First-principles data

According to EAM (force field), intermetallic Ta4Co7Cu in C2/m (biaxial ε∥ = -0.5%, (100) plane) has an atomic volume of 13.0 A^3/atom. According to MACE-MPA-0 (machine-learned potential), potassium scandium titanium oxide (KScTi2O6) in Amm2 has an atomic volume of 12.3 A^3/atom. According to PET-MAD-S 1.6 (machine-learned potential), zirconium titanium vanadium nitride (ZrTi3V2N6) in Pmm2 has an atomic volume of 9.7 A^3/atom. At the PW91 level, hexagonal cadmium selenide (biaxial ε∥ = -1.6%, (0001) plane) shows an atomic volume of 28.8 A^3/atom. In the lab, unstrained CdSe (P63mc) shows a volume of 28.05 Å³/atom (diffraction). According to rSCAN, beta-titanium has an atomic volume of 17.1 A^3/atom. In the lab, it shows a volume of 17.68 Å³/atom (298 K, diffraction). According to PBE+D3(BJ), CdHgCl4 in C2/m has an atomic volume of 25.6 A^3/atom. According to PET-MAD-S 1.6 (machine-learned potential), Mg3F2Br4 in I4/mmm (biaxial ε∥ = +2.4%, (001) plane) has an atomic volume of 26.5 A^3/atom. At the CHGNet 0.3.0 (machine-learned potential) level, indium gallium nitride (InGaN2) in R3m (pressure: 1 GPa) shows an atomic volume of 13.7 A^3/atom.